Task: estimate the DFT-PBEsol result for hexagonal LaCu₂ in P6/mmm (remark: without LO-TO splitting).
Answer: highest-frequency Γ mode without LO–TO splitting 193 cm^-1

Q: What does DFT-PBEsol give for trigonal ordered In₀.₅Al₀.₅N in P3m1?
A: The lowest ω_opt(Γ) (< 0 if imaginary) is 142.6 cm^-1.

Q: What does PET-OMat-S (machine-learned potential) give for Ti2HfMoC4 in P2/m (+2.4% uniaxial strain along [001])?
A: The strain-induced change in total energy is 8.268 meV/atom and the uniaxial stress σ (positive in tension) is 10.15 GPa.

Q: What does HSE06+D4 give for trigonal SiO₂ (silica) in P3₁21 (under biaxial strain of +3.6% in the (0001) plane, other dimensions fixed)?
A: The theoretical lowest direct bandgap is 7.930 eV.
In the lab, unstrained SiO2 (P42/mnm) shows an optical gap of 8.75 eV (single crystal, 290 K, optical absorption threshold).